Benchmark for C4H8N4 (P21/c)

### Volume
| source | value | notes |
|---|---|---|
| expt. | 9.03 Å³/atom | 293 K, diffraction |
| r2SCAN+rVV10 | 8.31 Å³/atom | calculated |